DFT results

Crystal; Symmetry; Case; Functional; Remark; Result; measured
β-InSe; -; +1% uniaxial strain parallel to [11-20]; r²SCAN+D3(BJ); -; lowest optical phonon at the zone centre (negative if imaginary) 16.11 cm⁻¹; -
Ge4TeSSe6; P3m1; -; rVV10; -; "density of states within about 0.4 eV of the Fermi level 0.488 states/eV per atom; shear modulus (Hill average) 11.15 GPa; Young's modulus (Hill average) 29.96 GPa; highest zone-centre vibration of the computed cell 280.4 cm⁻¹; Poisson's ratio (Hill average) 0.343"; -
Ti4Bi2Sb5As; Amm2; (010) biaxial strain, ε = +2.4%; DFT (LDA); -; "density of states within about 0.4 eV of the Fermi level 0.507 states/eV per atom; energy relative to the unstrained cell 14.19 meV/atom; mean in-plane stress, positive in tension 4.268 GPa"; -
Hf4Zr; I4/m; -; DFT-r2SCAN; -; "resistivity from phonons at 300 K (in the basal plane) 43.92 μΩ cm; resistivity from phonons at 300 K (along c) 56.09 μΩ cm; electron-phonon coupling constant λ 0.978; electrons' mean free path at 300 K 2.080 nm"; -
TaAlC2; P4/mmm; -; HISS+SOC; -; calculated band gap 0.00 eV; -
MgI2; R-3m; -; rVV10; without LO-TO splitting; highest zone-center phonon frequency 248 cm⁻¹; -
Nb4SiC2Sb; P-6m2; -; DFT-r2SCAN; -; "density 7.589 g/cm³; mean distance to the nearest neighbour 2.359 Å; lattice constant a 3.303 Å; lattice constant c 12.63 Å; mean distance from the Nb site to its 3 nearest neighbours 2.227 Å"; -
La4Cu3Ge; Pmm2; -; HISS; -; volume 26.3 Å³ per atom; -
Sr2AuO2Br; R-3m; -; BEEF-vdW; -; formation energy -2.17 eV per atom; -
Be5Se2Te3; I-4m2; -; DFT-r2SCAN; -; formation energy -0.62 eV per atom; -
CsSnTe2S; P1; -; DFT-PBEsol; -; "transverse speed of sound in a polycrystal 1.180 km/s; elastic Debye temperature 117.6 K"; -
CdGaAsS; R3m; -; DFT-PBEsol; -; "elastic constant C13 39.18 GPa; elastic constant C33 127.2 GPa; elastic constant C44 24.67 GPa; Poisson's ratio (Hill average) 0.303; longitudinal speed of sound in a polycrystal 4.528 km/s; transverse speed of sound in a polycrystal 2.405 km/s"; -
Hf6NiGe2; P-62m; +1% uniaxial strain parallel to [0001]; PET-OMAD-S (machine-learned potential); -; volume 18.6 Å³ per atom; -
FeRuRhGe; F-43m; -; DFT-PBEsol; -; "elastic constant C12 190.8 GPa; elastic constant C44 107.8 GPa; largest spin moment on one atom 3.060 μB; Poisson's ratio (Hill average) 0.330; longitudinal speed of sound in a polycrystal 5.845 km/s; transverse speed of sound in a polycrystal 2.943 km/s"; -
ScCu2Al3; P6/mmm; -; r²SCAN+SOC; -; density of states within about 0.2 eV of the Fermi level 0.263 states/eV per atom; -
Sc2WMo; P4mm; -; DFT (LDA); -; volume 18.4 Å³ per atom; -
Pb4CdS3Se2; I4mm; -; PET-MAD-S 1.6 (machine-learned potential); -; formation energy -0.68 eV per atom; -
Ta2VCo2Ru; C2/m; -; DFT-r2SCAN; -; volume 13.7 Å³ per atom; -
Ga6AlP3Sb4; R3m; -; PET-OMAD-S (machine-learned potential); -; "elastic constant C44 26.99 GPa; Poisson's ratio (Hill average) 0.282; Vickers hardness (empirical estimate) 4.533 GPa; longitudinal speed of sound in a polycrystal 4.489 km/s; transverse speed of sound in a polycrystal 2.474 km/s; elastic Debye temperature 281.5 K"; -
Hf4W; I4/m; -; PET-OMat-S (machine-learned potential); without LO-TO splitting; highest zone-center phonon frequency 138 cm⁻¹; -
AlZr2Ti; P4/mmm; -; EAM (force field); -; bulk modulus 87 GPa; -
ScPt2Sn; P63/mmc; -; WC; doubtful: it includes the strain energy of another functional's geometry; formation energy -0.96 eV per atom; -
NbV2C; Cmcm; -; optB88-vdW; -; density of states within about 0.2 eV of the Fermi level 0.527 states/eV per atom; -
1T-ZrTe2; P-3m1; +1% uniaxial strain along [11-20]; rVV10; -; calculated band gap 0.00 eV; -
Ni2GaSb; P-6m2; -; DFT-HSE06; -; "density of states within about 0.2 eV of the Fermi level 0.376 states/eV per atom; mean Fermi velocity 8.902 10⁵ m/s"; -
YAg2In; Fm-3m; -; SevenNet-l3i5 (machine-learned potential); -; formation energy -0.39 eV per atom; -
Cs2RbInF6; R-3; -; DFT (LDA); -; mean electron effective mass 0.50 electron masses; -
rock-salt CaO; -; (111) biaxial strain, ε = -2%; DFT-PBEsol; without LO-TO splitting; highest zone-center phonon frequency 299 cm⁻¹; unstrained CaO (Fm-3m): highest zone-centre phonon = 295 cm⁻¹ (infrared dielectric response)
ScZr2Ga6; P6/mmm; -; HISS; -; calculated band gap 0.00 eV; -
AuCuSb; F-43m; -; PET-OMat-S (machine-learned potential); -; formation energy 0.04 eV per atom; -
CoPdAg2In; P3m1; -; SCAN; -; net magnetic moment 0.41 μB per atom; -
BaCa8P6; R-3; -; MACE-MPA-0 (machine-learned potential); -; "elastic constant C44 30.48 GPa; highest zone-centre vibration of the computed cell 259.8 cm⁻¹; Poisson's ratio (Hill average) 0.272; longitudinal speed of sound in a polycrystal 5.345 km/s; transverse speed of sound in a polycrystal 2.991 km/s; elastic Debye temperature 326.6 K"; -